[PET-OMAD-S (machine-learned potential)] ordered Si₀.₂₅Ge₁.₇₅Mo (Pm, No. 6): cell volume per atom = 15 Å3/atom
[r2SCAN meta-GGA] rock-salt gallium(III) nitride: cell volume per atom = 9 Å3/atom [measured: GaN (P63mc): volume = 11.52 Å³/atom (diffraction)]
[PET-MAD-S 1.6 (machine-learned potential)] Ca3NAs (Pnma): cell volume per atom = 21 Å3/atom [measured: volume = 21.45 Å³/atom (diffraction)]
[MACE-MPA-0 (machine-learned potential)] Zn₅S₂SeTe₂ (R3m, No. 160): cell volume per atom = 25 Å3/atom
[optB88-vdW] GaBa₂SbO₆ (P4/mmm, No. 123): cell volume per atom = 14 Å3/atom
[PET-OMat-S (machine-learned potential)] SnWTe8 (P422): cell volume per atom = 35 Å3/atom
[PET-OMAD-S (machine-learned potential)] GaZn₃PAs₂ (P6̄m2, No. 187): cell volume per atom = 19 Å3/atom
[GGA-PBE] FeYGe₃ (Cmmm, No. 65): cell volume per atom = 19 Å3/atom
[vdW-DF-C09] In₃AsSb₂ (Imm2, No. 44), at 4 GPa: cell volume per atom = 31 Å3/atom
[Buckingham (force field)] rutile (titania), +3% biaxial strain in the (001) plane: cell volume per atom = 11 Å3/atom [measured: unstrained TiO2 (P42/mnm): volume = 10.41 Å³/atom (diffraction)]
[GGA-PBEsol] MoSiC2 (P-4m2), +3% biaxial strain in the (001) plane: cell volume per atom = 12 Å3/atom
[DFT-LDA] LaLiCs₂F₆ (Fm3̄m, No. 225): cell volume per atom = 16 Å3/atom